Within PBEsol, Ge is found to have an average volume per atom of 23.0 A^3/atom. Measurements on it find a volume of 22.63 Å³/atom (298 K, diffraction). Within SevenNet-0 (machine-learned potential), FeSi-type CrSi is found to have an average volume per atom of 12.1 A^3/atom. Measurements on it find a volume of 12.33 Å³/atom (diffraction). ScBiO2Se in Cmcm was studied in PBE, where its average volume per atom equals 17.7 A^3/atom. Within SevenNet-0 (machine-learned potential), LiAlSiGeO6 in C2 is found to have an average volume per atom of 10.5 A^3/atom. Al4PAs2Sb in Cm was studied in optB88-vdW, where its average volume per atom equals 24.4 A^3/atom. Al2PAs in C2 was studied in PBE, where its average volume per atom equals 22.1 A^3/atom. double perovskite Cs2AgSbCl6 in Fm-3m was studied in PET-OMat-S (machine-learned potential), where its average volume per atom equals 31.9 A^3/atom. When it is measured, the volume is 30.32 Å³/atom (213 K, diffraction). Within r2SCAN+D3(BJ), NbWS3Se in Cm is found to have an average volume per atom of 19.4 A^3/atom.